Simulation summary

Formula; Space group; System; Method; Volume [Å³ per atom]; expt.
Ti4N3; I4/mmm; at 2.5 GPa; SevenNet-0 (machine-learned potential); 10.8; -
hexagonal palladium monotelluride; -; -; PET-MAD-S 1.6 (machine-learned potential); 21.9; volume 21.17 Å³/atom (diffraction)